Calculated properties

We ran DFT (r2SCAN) on PtIrO4 (Cmmm) (remark: the magnetic order is undecided) and found that its largest atomic moment is 0.38 μB, its magnetisation is 0.00 T, its size of the spin polarisation at Fermi level is 0.0 % and its lead of parallel spins over the best other order is -2.7 meV per magnetic atom. When LiAl2RuO6 (R3) is calculated with DFT (r2SCAN), the largest atomic moment is 1.52 μB, the magnetisation is 0.00 T and the lead of parallel spins over the best other order is -19 meV per magnetic atom. We ran DFT (r2SCAN) on Mg4N2S (P2/m) and found that its magnetic moment is 0.00 μB per atom. We ran DFT (r2SCAN) on Cs7Th6Cl31 (R-3) and found that its volume is 30.5 Å³ per atom. We ran DFT (r2SCAN) on Lu3NiCu2Al3 (P-62m) and found that its bulk modulus is 99 GPa. We ran DFT-PBE on alpha-ZrSi (Pnma) and found that its magnetic moment is 0.00 μB per atom. When NiMnSnO4 (Imma) is calculated with r2SCAN+U, the calculated least direct gap is 0.32 eV. When RaCd2As2 (P-3m1) is calculated with HSEsol, the calculated band gap is 0.68 eV. We ran hybrid DFT (HSE06) on Ba2OTe (I4/mcm) and found that its calculated band gap is 0.98 eV. When Ba2OTe (P4/nmm) is measured, the optical gap is 2.93 eV (for light polarised perpendicular to c, at an unstated temperature, by optical absorption, on a thin flake of a single crystal). When TlF (F-43m) is calculated with DFT-PBE, the calculated least direct gap is 3.19 eV. We ran DFT (r2SCAN) on ZrCoSi (Pnma) (no spin) and found that its shear modulus is 110 GPa and its Young's modulus is 273 GPa. We ran r2SCAN+U on Ac2MnPdO6 (P21/c) and found that its calculated band gap is 0.29 eV. We ran r2SCAN+U+rVV10 on BeMnCl4 (Cmcm) and found that its volume is 20.9 Å³ per atom. We ran r2SCAN+rVV10 on KPd3Br7 (P2) and found that its density is 4.73 g/cm³, its energy above competing phases is 65 meV/atom and its cohesive energy is 2.87 eV/atom. When Sr3SiO5 (I4/mcm) is calculated with DD-r2SCANH with spin-orbit coupling, the excess of the least direct gap over the band gap by DD-r2SCANH is 0.02 eV. When honeycomb RuBr3 is calculated with r2SCAN+rVV10, the magnetic moment is 0.00 μB per atom. When MnB2O4 (I422) is calculated with r2SCAN+U, the magnetic moment is 0.00 μB per atom. When LiPt2AlO6 (R3) is calculated with r2SCAN+rVV10, the volume is 9.9 Å³ per atom. When HgMn(SCN)4 (I-4) is calculated with DFT (r2SCAN), the calculated least direct gap is 2.56 eV. We ran DFT (r2SCAN) on La2ScBC3 (P4/mmm) and found that its density is 5.32 g/cm³, its energy above competing phases is 154 meV/atom, its cohesive energy is 6.17 eV/atom and its states at Fermi level is 0.176 per eV per atom. We ran DFT (r2SCAN) on EuMgHF3 (Cmc21) and found that its largest atomic moment is 6.77 μB, its magnetisation is 1.03 T and its lead of parallel spins over the best other order is 1 meV per magnetic atom. We ran DFT-PBE on hexagonal Ge2Sb2Te5 and found that its formation energy is -0.09 eV per atom. Measurements on Ge2Sb2Te5 (P-3m1) find a formation enthalpy of -96.16 kJ/mol (layered tetradymite-like, 298 K, silver-saturated, extrapolated from 455-505 K, EMF of galvanic cells). We ran hybrid DFT (HSE06) on CaSiF6 (P312) and found that its calculated band gap is 10.22 eV. When CsPt2O3 (R-3m) is calculated with r2SCAN+rVV10, the formation energy is -0.87 eV per atom.